{"formula": "YHg₃(0001) surface", "sg": "#194", "case": "9.7-Å-thick slab", "measured": "bulk YHg3 (P63/mmc): band gap = 0 eV (a metal, no gap)", "xc": "TM", "calculated Eg [eV]": 0.0}